Simulation summary

Task: estimate the r2SCAN+SOC result for Ru<sub>3</sub>V<sub>5</sub> [P4/mmm].
Answer: volume 13.2 Å³/atom

Task: estimate the PBEsol result for Ag<sub>2</sub>Al<sub>3</sub>NbW<sub>2</sub> [Pmm2] (at 3 GPa).
Answer: volume 15.6 Å³/atom

Q: What does SOGGA give for GeIr [Pnma]?
A: The volume is 15.2 Å³/atom.
Experimentally, GeIr (Pnma) has a volume of 15.37 Å³/atom (diffraction).

Q: What does mBEEF give for Ta2VO6 [P42/mnm] (remark: not the ground state)?
A: The volume is 11.6 Å³/atom.
When it is measured, the volume is 11.05 Å³/atom (diffraction).

Q: What does r2SCAN+D3(BJ)-ATM give for C<sub>10</sub>H<sub>8</sub>N<sub>2</sub>S [P-1]?
A: The volume is 10.2 Å³/atom.
As measured, C10H8N2S (P-1) has a volume of 10.49 Å³/atom (120 K, diffraction).

Q: What does MACE-MPA-0 (machine-learned potential) give for Co<sub>2</sub>FeMnNi<sub>4</sub> [Pmm2] (-3% biaxial strain in the (001) plane)?
A: The volume is 11.0 Å³/atom.

Q: What does r²SCAN give for Au<sub>4</sub>Ti [I4/m]?
A: The volume is 17.0 Å³/atom.

Task: estimate the PBEsol result for RuCu4Al2 [I4mm].
Answer: volume 12.8 Å³/atom

Task: estimate the HSE06 result for Al<sub>2</sub>As<sub>5</sub>BGa<sub>2</sub> [R3m] (-3.6% uniaxial strain along [0001]).
Answer: volume 20.6 Å³/atom

Q: What does mBEEF give for A15 Mo<sub>3</sub>Pt (at 20 GPa)?
A: The volume is 14.2 Å³/atom.
As measured, Mo3Pt (Pm-3n) at ambient pressure has a volume of 15.50 Å³/atom (diffraction).

Q: What does PET-MAD-S 1.6 (machine-learned potential) give for RhSn [R-3m]?
A: The volume is 17.9 Å³/atom.
In experiments on RhSn (P213), the volume is 16.92 Å³/atom (diffraction).

Task: estimate the PET-OMat-S (machine-learned potential) result for SiTa [Cmmm].
Answer: volume 15.9 Å³/atom

Q: What does PET-OMAD-S+D3(BJ) (machine-learned potential) give for CdGaAlSe2TeS [P1]?
A: The volume is 24.8 Å³/atom.

Q: What does r²SCAN give for tetragonal CrPt₂Cd [No. 123] (uniaxial strain ∥ [110]: +2.4%)?
A: The volume is 15.8 Å³/atom.

Task: estimate the HSE06 result for Ga2B3N5 [Cm] (-1.5% biaxial strain in the (010) plane).
Answer: volume 7.6 Å³/atom

Task: estimate the SevenNet-l3i5 (machine-learned potential) result for Li<sub>3</sub>O<sub>4</sub>U [Pmmm].
Answer: volume 12.0 Å³/atom

Q: What does PBEsol give for tetragonal LaVO4 [I41/amd] (+2.25% biaxial strain in the (001) plane)?
A: The volume is 15.4 Å³/atom.
Experimentally, unstrained LaVO4 (P21/c) has a volume of 13.90 Å³/atom (293 K, diffraction).

Task: estimate the HSE06 result for Ba3SrTa2O9 [P63/m].
Answer: volume 16.6 Å³/atom
In the lab, it shows a volume of 16.35 Å³/atom (diffraction).

Q: What does EAM (force field) give for TaTiW<sub>2</sub> [Pm-3m]?
A: The volume is 16.7 Å³/atom.

Q: What does HISS give for Ni5GaAs [P4/mmm]?
A: The volume is 11.7 Å³/atom.

Q: What does PBEsol give for GeHf<sub>2</sub>Pt [P2<sub>1</sub>/m] (+1% biaxial strain in the (001) plane)?
A: The volume is 18.6 Å³/atom.

Q: What does MACE-MPA-0+D3(BJ) (machine-learned potential) give for C<sub>12</sub>F<sub>8</sub>N<sub>4</sub>S<sub>2</sub> [C2/m] (at 4.5 GPa)?
A: The volume is 11.2 Å³/atom.

Task: estimate the PET-OMat-S (machine-learned potential) result for Ti3CrB4 [R-3m].
Answer: volume 10.8 Å³/atom

Task: estimate the r²SCAN result for Au<sub>6</sub>Bi<sub>3</sub>SbSn<sub>2</sub> [Amm2] (-0.8% uniaxial strain along [001]).
Answer: volume 24.3 Å³/atom

Q: What does PBEsol give for Cu<sub>3</sub>La<sub>3</sub>Sb<sub>4</sub> [I-43d] (-0.75% biaxial strain in the (110) plane)?
A: The volume is 22.9 Å³/atom.

Task: estimate the PET-OMAD-S (machine-learned potential) result for AlNZr<sub>3</sub> [Cmcm] (+3% uniaxial strain along [010]).
Answer: volume 17.3 Å³/atom

Q: What does PBEsol give for Pb4GeS2Se3 [R-3m]?
A: The volume is 25.9 Å³/atom.

Task: estimate the r2SCAN+D3(BJ) result for C<sub>4</sub>H<sub>10</sub>N<sub>2</sub>S<sub>4</sub> [P2<sub>1</sub>/c].
Answer: volume 12.2 Å³/atom

Q: What does LDA give for CI<sub>4</sub> [I-42m] (+0.8% uniaxial strain along [110])?
A: The volume is 32.8 Å³/atom.

Task: estimate the HSEsol+SOC result for W2Ru5Ni [Amm2].
Answer: volume 13.2 Å³/atom

Q: What does SevenNet-0 (machine-learned potential) give for Pd6AuCu2Sn3 [Pmmm]?
A: The volume is 16.3 Å³/atom.

Task: estimate the r2SCAN+D3(BJ) result for P [R-3m].
Answer: volume 25.5 Å³/atom
Experimentally, P (Cmce) has a volume of 19.03 Å³/atom (293 K, diffraction).